orthorhombic zinc germanium dinitride(100) surface, 10.9 Å slab / GGA-PBEsol / computed direct band gap 1.131 eV [experiment: bulk ZnGeN2 (Pna21): band gap 3.3 eV (approximate value)]
rhombohedral Ga5PAs4 [R3m] / HSE06+D3(BJ) / computed direct band gap 1.251 eV [experiment: GaP0.2As0.8 (alloy, F-43m): band gap 1.65 eV (300 K, direct, electroreflectance)]
α-plumbous fluoride / GGA-PBE / computed direct band gap 4.512 eV [experiment: PbF2 (Fm-3m): band gap 5.84 eV (298 K, reflectance)]
cubic BN (boron nitride) [F-43m], (110)-oriented surface, 5.1 Å slab / HSE06@PBE / computed direct band gap 4.961 eV [experiment: BN (hexagonal (layered), P63/mmc): smallest direct gap 6.42 eV (film, 300 K, photocurrent excitation spectroscopy)]
monoclinic ScInO3(001) surface [C2/m], 13.1 Å slab / GGA-PBEsol / computed direct band gap 2.818 eV
trigonal ZnMgSe2(11-20) surface [P3m1], 10.2 Å slab / HSE06@PBE / computed direct band gap 3.270 eV
trigonal Zn2CdMgS4(11-20) surface [P3m1], 9.8 Å slab / HSE06@PBE / computed direct band gap 3.365 eV
alpha-cristobalite silicon(IV) oxide(001) surface, 15.8 Å slab / HSE06@PBE / computed direct band gap 5.744 eV [experiment: bulk SiO2 (P42/mnm): optical gap 8.75 eV (single crystal, 290 K, optical absorption threshold)]
wurtzite beryllium telluride(11-20) surface, 12.0 Å slab / HSE / computed direct band gap 3.033 eV [experiment: bulk BeTe (zinc blende, F-43m): smallest direct gap 4.1 eV (300 K, optical reflection)]
Mg2SO [P4/mmm], (110) surface, 19.4 Å film / PBE+D3(BJ) / computed direct band gap 3.063 eV
beta-NaFeO2-type magnesium silicon nitride(100) surface, 8.0 Å slab / GGA-PBE / computed direct band gap 2.185 eV [experiment: MgSiN2 (Pna21): smallest direct gap 6.35 eV (film, optical transmittance)]
CdZnS2 [P3m1], (11-20) surface, 3.9 Å film / GGA-PBEsol / computed direct band gap 2.682 eV
CsCNS, (100) thin film, thickness of about 8 Å, with substitution of the outermost S by Se / HSE06@PBE / computed direct band gap 4.756 eV
trigonal CdSnP2 (cadmium tin diphosphide) [P3m1], (11-20)-oriented surface, 4.2 Å slab / GGA-PBEsol / computed direct band gap 1.698 eV [experiment: bulk CdSnP2 (chalcopyrite, I-42d): band gap 1.17 eV]
trigonal WSeTe [P-3m1] / rVV10 / computed direct band gap 1.196 eV
wurtzite cadmium monosulfide(11-20) surface [P63mc], 8.4 Å slab / DFT-LDA / computed direct band gap 1.637 eV [experiment: bulk CdS (greenockite, P63mc): band gap 2.4 eV]
trigonal Al2YN3 [P-3m1] / GGA-PBEsol / computed direct band gap 1.402 eV
hexagonal Zn2SSe(10-10) surface [P63mc], 16.8 Å slab / PBE0@PBE / computed direct band gap 3.377 eV
monoclinic Sn2ZrS3Se3 [Cm] / rev-vdW-DF2 / computed direct band gap 0.533 eV
trigonal SnPb2SeTe2(10-10) surface [P-3m1], 15.7 Å slab / GGA-PBE / computed direct band gap 0.556 eV
trigonal Pb3S2Se(10-10) surface [P-3m1], 11.0 Å slab / HSE03 / computed direct band gap 1.163 eV
MgO [Fm-3m] / HSE06+D3(BJ) / computed direct band gap 6.152 eV [experiment: band gap 7.8 eV (direct)]
ferroelectric orthorhombic hafnium(IV) oxide(100) surface, 7.8 Å slab / HSE06@PBE / computed direct band gap 5.843 eV [experiment: bulk HfO2 (monoclinic, P21/c): smallest direct gap 5.61 eV (powder, 300 K, diffuse reflectance)]
monoclinic MoWSSe3 [Cm], two-dimensional structure, 2 ML / HSE06@PBE / computed direct band gap 1.916 eV